Calculated properties

According to optB88-vdW, tetragonal In2AuTi3 (No. 123) (+3% isotropic strain within the (001) plane) has a DOS near EF (about ±0.2 eV) of 0.948 states/eV per atom.
According to hybrid DFT (HSE06), tetragonal AlPt6Zr (No. 123) has a c33 of 322.7 GPa, a c44 of 125.5 GPa, a Hill-averaged Poisson ratio of 0.333, a longitudinal sound speed in the polycrystalline material of 4.580 km/s, a S-wave velocity of the polycrystalline material of 2.292 km/s and a θD from the mean sound velocity of 307.8 K.
According to DFT (r2SCAN), rhombohedral Cd2BO3F (No. 167) has a calculated lowest direct bandgap of 3.396 eV.
According to CHGNet 0.3.0 (machine-learned potential), δ-WN (No. 187) (+2.25% [0001]/[1-100] shear strain) has a total energy per atom referenced to zero strain of 1.299 meV per atom and a shear stress component of 1.604 GPa.
At the PET-OMAD-S (machine-learned potential) level, Sn2Pb2SSe3 (P3m1) (at 3 GPa) shows a cell volume per atom of 30.6 Å³/atom.
According to DFT (r2SCAN), tetragonal HgLiRbSe2 (No. 119) has a directionally averaged hole effective mass (harmonic mean) of 0.389 mₑ, an arithmetic mean of the Voigt and Reuss shear moduli of 12.52 GPa, an aggregate Young's modulus Y (VRH) of 32.07 GPa, a c11 of 55.86 GPa and a c12 of 8.74 GPa.
When Ni3Mo (Pmmn) is measured, the volume is 11.90 Å³/atom (diffraction). According to SevenNet-0 (machine-learned potential), gamma-Ni3Mo has a cell volume per atom of 11.9 Å³/atom.
At the hybrid DFT (HSE06) level, orthorhombic GePbMg2O4 (No. 25) shows a calculated energy band gap of 0.71 eV.
At the LAK level, AlB4N5 (I-4m2) (-1.5% biaxial strain in the (100) plane, other dimensions held) shows an electron band mass of 0.51 mₑ.
As measured, AlLaO3 (Pm-3m) has a volume of 11.11 Å³/atom (diffraction). At the DFT-PBEsol level, cubic AlLaO3 shows a cell volume per atom of 10.7 Å³/atom.
Experimentally, GaSe (phase not stated) has a hole mass of 0.5 m_e (density-of-states, approximate value, p-type, Hall constant). At the r²SCAN+D3(BJ) level, 3R-GaSe (+1% uniaxial strain parallel to [11-20]) shows a directionally averaged hole effective mass (harmonic mean) of 0.307 mₑ, a total energy per atom referenced to zero strain of 0.674 meV per atom and a σ (uniaxial, tension positive) of 0.935 GPa.
According to hybrid DFT (HSE06), monoclinic MoSr3S6 (No. 12) has a calculated lowest direct bandgap of 0.716 eV.
According to hybrid DFT (HSE06), tetragonal Li5NiTi2 (No. 139) has a heat of formation of 0.32 eV atom⁻¹.
At the rVV10 level, orthorhombic CTe2 (No. 60) shows a heat of formation of 1.09 eV atom⁻¹.
At the DFT-PBEsol level, trigonal Sn3In3Cu4 (No. 156) shows a DOS near EF (about ±0.2 eV) of 0.301 states/eV per atom.
At the MACE-MPA-0 (machine-learned potential) level, TaNi3AlGa (Pmma) shows a heat of formation of -0.43 eV atom⁻¹.
At the rev-vdW-DF2 level, Mo2S2SeTe (P3m1) (-1% biaxial strain in the (0001) plane) shows a cell volume per atom of 19.8 Å³/atom.
At the TASK level, rhombohedral In2Zn3Se6 (No. 146) shows a directionally averaged hole effective mass (harmonic mean) of 0.513 mₑ.
At the DFT (r2SCAN) level, Tl2YBiS4 (P-1) (remark: doubtful: it includes the strain energy of another functional's geometry) shows a heat of formation of -0.93 eV atom⁻¹.
According to DFT-PBEsol, tetragonal W3Si4 (No. 139) has a heat of formation of -0.39 eV atom⁻¹.
At the DFT-PBEsol level, monoclinic Zn2CaS3 (No. 12) (remark: without LO-TO splitting) shows an ω_max(Γ) of 307 cm^-1.
Experimentally, unstrained YCuO2 (phase not stated) has an optical gap of 3.5 eV. At the GW (G₀W₀@r²SCAN) level, 2H-YCuO2 (P63/mmc) (-4.5% biaxial strain in the (0001) plane) shows a calculated energy band gap of 3.58 eV.
According to DFT-PBEsol, NbMoGa6 (P4/mmm) (on the lattice of NbMoAl6) has a c13 of 75.71 GPa, a c33 of 264.9 GPa, a c44 of 79.45 GPa, a highest spin moment of any atom of 0.480 μ_B, a Hill-averaged Poisson ratio of 0.278 and a longitudinal sound speed in the polycrystalline material of 5.276 km/s.
At the DFT (r2SCAN) level, ilmenite-type ZnGeO3 (+1.5% [1-100]/[0001] shear strain) shows an electron band mass of 0.25 mₑ.